Calculated properties

DFT-r2SCAN gives SrCa4Au2 (P21/m) a lattice parameter along the a axis of 8.183 Å, a b lattice parameter of 6.773 Å, a c-axis length of 8.954 Å, a ρ_calc of 4.654 g/cm3, an avg. NN distance rNN of 3.073 Å and a lattice angle β of the conventional cell of 112.6 degrees.
As measured, Ba4LaO12Ru3 (C2/m) has a = 10.263, b = 5.936, c = 29.852 Å (powder X-ray diffraction, on the paper's own axes). DFT-r2SCAN predicts that Ba4LaO12Ru3 (C2/m) has a lattice parameter along the a axis of 10.27 Å, a b lattice parameter of 5.926 Å and a c-axis length of 10.78 Å.
Experiment gives Bi2CuO4 (kusachiite, P4/ncc) a density of 8.5 g/cm³. DFT-r2SCAN gives Bi2CuO4 (I4/mmm) a lattice parameter along the a axis of 3.921 Å, a c-axis length of 12.48 Å, a ρ_calc of 9.442 g/cm3, an avg. NN distance rNN of 2.174 Å and a min. internuclear distance of 1.961 Å.
DFT-r2SCAN gives a B-on-Zn substitution in Cs3H5Zn (I4/mcm) (1 out of 4) a lattice parameter along the a axis of 8.237 Å, a c-axis length of 12.21 Å, an average nearest-neighbor distance at the 4-coordinate dopant site of 1.237 Å and a change in average atomic volume of -0.269 %.
DFT-r2SCAN predicts that a S-on-Se substitution (next to 3 Mg and 3 Sc) in MgScSe2 (P-3m1) (1 out of 18) has a lattice parameter along the a axis of 3.850 Å, a c-axis length of 18.97 Å, an average nearest-neighbor distance at the 6-coordinate dopant site of 2.683 Å and a change in average atomic volume of -0.742 %.
r²SCAN+rVV10 predicts that a Mn-on-Ta substitution in S2Ta (R-3m) (1 out of 8) has a lattice parameter along the a axis of 3.395 Å, a c-axis length of 35.74 Å, an average nearest-neighbor distance at the 6-coordinate dopant site of 2.445 Å and a change in average atomic volume of 0.482 %.
DFT-r2SCAN gives a Ti-on-Hf substitution (next to 6 N) in CHf2N2V (P3m1) (1 out of 8) (remark: doubtful: the cells may differ in a second way, such as a distortion that only some of them made, so their differences needn't come from the stated change) a lattice parameter along the a axis of 3.146 Å, a c-axis length of 7.527 Å, an average nearest-neighbor distance at the 6-coordinate dopant site of 2.181 Å and a change in average atomic volume of -1.633 %.
DFT-PBEsol gives a Cu-on-Fe substitution (next to 4 Fe, 4 Ni and 4 Pt) in CoFe3Ni2Pt2 (Pmmm) (1 out of 12) a lattice parameter along the a axis of 3.639 Å, a b lattice parameter of 3.682 Å, a c-axis length of 7.204 Å, an average nearest-neighbor distance at the 12-coordinate dopant site of 2.594 Å and a change in average atomic volume of 0.112 %.
DFT-r2SCAN predicts that a S-on-O substitution (site 1 of 3) in Nb2O6Sr (C2/m) (1 out of 18) has a lattice parameter along the a axis of 10.16 Å, a b lattice parameter of 3.848 Å, a c-axis length of 7.863 Å, an avg. dopant–NN distance of 2.266 Å and a change in average atomic volume of 4.266 %.
DFT-r2SCAN predicts that BaPtS6 (P-1) has a lattice parameter along the a axis of 5.598 Å, a b lattice parameter of 5.967 Å and a c-axis length of 7.721 Å.
DFT-r2SCAN predicts that Ba5Ca5Sr2 (C2/m) has a lattice parameter along the a axis of 14.25 Å, a b lattice parameter of 6.723 Å and a c-axis length of 14.13 Å.
DFT-r2SCAN gives H substituting for O (next to 1 In and 2 Ta) in wolframite InTaO4 (P2/c) (3.12% H) a lattice parameter along the a axis of 4.864 Å, a b lattice parameter of 5.793 Å, a c-axis length of 5.176 Å, an average nearest-neighbor distance at the 3-coordinate dopant site of 2.110 Å and a change in average atomic volume of 0.463 %.
DFT-r2SCAN predicts that a Ga-on-Ge substitution (next to 6 Te) in Ge4SeSn2Te5 (Pm) (1 out of 8) (remark: doubtful: the cells may differ in a second way, such as a distortion that only some of them made, so their differences needn't come from the stated change) has a lattice parameter along the a axis of 4.516 Å, a b lattice parameter of 4.180 Å, a c-axis length of 18.57 Å, an average nearest-neighbor distance at the 6-coordinate dopant site of 3.082 Å and a change in average atomic volume of -1.630 %.
DFT-r2SCAN gives a Cu-on-Cr substitution in CrMo7 (R-3m) (1 out of 4) a lattice parameter along the a axis of 8.817 Å, a c-axis length of 10.82 Å, an average nearest-neighbor distance at the 8-coordinate dopant site of 2.733 Å and a change in average atomic volume of 0.109 %.
DFT-r2SCAN predicts that Hf2N2Zr (R3m) has a lattice parameter along the a axis of 3.218 Å and a c-axis length of 23.45 Å.
Experimentally, P2Sr (P21/c) has a = 6.12, b = 11.818, c = 7.441 Å (on the paper's own axes). DFT-PBEsol gives P2Sr (P21/c) a lattice parameter along the a axis of 6.059 Å, a b lattice parameter of 11.72 Å, a c-axis length of 7.371 Å, a ρ_calc of 3.543 g/cm3, an avg. NN distance rNN of 2.479 Å and a lattice angle β of the conventional cell of 126.5 degrees.
DFT-PBEsol predicts that a Br-on-S substitution (site 7 of 12) in GeS2 (Pc) (1 out of 24) has a lattice parameter along the a axis of 6.782 Å, a b lattice parameter of 22.94 Å, a c-axis length of 6.829 Å, an average nearest-neighbor distance at the 2-coordinate dopant site of 2.670 Å and a change in average atomic volume of 2.728 %.
DFT-r2SCAN predicts that InSn2 (I4/mmm) has a lattice parameter along the a axis of 3.292 Å, a c-axis length of 14.94 Å, a ρ_calc of 7.224 g/cm3, an avg. NN distance rNN of 3.292 Å and a min. internuclear distance of 3.292 Å.
DFT-PBEsol predicts that Cr2InSe4 (I41/amd) has a lattice parameter along the a axis of 7.638 Å and a c-axis length of 10.79 Å.
DFT-r2SCAN gives a Sn-on-Ti substitution (site 2 of 2) in N7NbTi4Zr2 (R-3m) (Sn doping level: 8.33%) a lattice parameter along the a axis of 3.105 Å, a c-axis length of 53.14 Å, an average nearest-neighbor distance at the 6-coordinate dopant site of 2.169 Å and a change in average atomic volume of 1.610 %.
DFT-PBEsol gives CdMg3Te6Zn2 (Cm) a lattice parameter along the a axis of 7.721 Å, a b lattice parameter of 4.468 Å, a c-axis length of 22.18 Å, a ρ_calc of 4.726 g/cm3, an avg. NN distance rNN of 2.707 Å and an average distance from Te to its 4 nearest neighbors of 2.741 Å.
DFT-r2SCAN gives a Ta-on-Sc substitution (14-fold site) in Ru4Sc3V (P4/mmm) (1 out of 12) a lattice parameter along the a axis of 3.124 Å, a c-axis length of 12.69 Å, an average nearest-neighbor distance at the 14-coordinate dopant site of 2.893 Å and a change in average atomic volume of -0.124 %.
r²SCAN+D3(BJ) gives an As-on-Se substitution (site 3 of 7) in Nb2Se7TeW2 (P1) (1 out of 14) a lattice parameter along the a axis of 3.412 Å, a b lattice parameter of 5.916 Å, a c-axis length of 13.43 Å, an average nearest-neighbor distance at the 3-coordinate dopant site of 2.546 Å and a change in average atomic volume of -0.467 %.
DFT-r2SCAN predicts that F5Pd2 (P-1) has a lattice parameter along the a axis of 5.059 Å, a b lattice parameter of 5.969 Å and a c-axis length of 6.941 Å.